* HfZr3Si4S4 in I4mm, neutral Si interstitial, 24-atom cell, from the pure elements: revPBE (remark: doubtful: it includes the strain energy of another functional's geometry) formation energy 5.18 eV
* gold, (111) film, about 9 Å thick, with Mo for the outermost Au: revPBE work function 4.94 eV
* ZrHf2SiO8 in Pmmm: DFT (PBE) volume 11.8 Å³/atom
* WSSe in R3m: optB88-vdW calculated widest gap near the Fermi level 0.851 eV, calculated gap between filled and empty levels 0.851 eV; vs experiment: WSSe (R3m): optical gap 1.84 eV (film, 1 layer, photoluminescence band centre)
* CdHgZnSe3 in P3m1, (11-20) surface, 4.3 Å film: PET-OMat-S (machine-learned potential) surface energy 0.15 J/m2
* TiMoSi4(110) surface in F222, 6.1 Å film: DFT (PBEsol) mean distance to the nearest neighbour 2.447 Å, distance between the film's outermost nuclei 5.467 Å, shortest distance between two atoms 2.368 Å
* SnS2 in Fd-3m, (001) surface, 5.3 Å film: r2SCAN meta-GGA surface energy 0.38 J/m2
* Ti4PdPt3Sn3Si in R3m: PBE0 calculated band gap 1.80 eV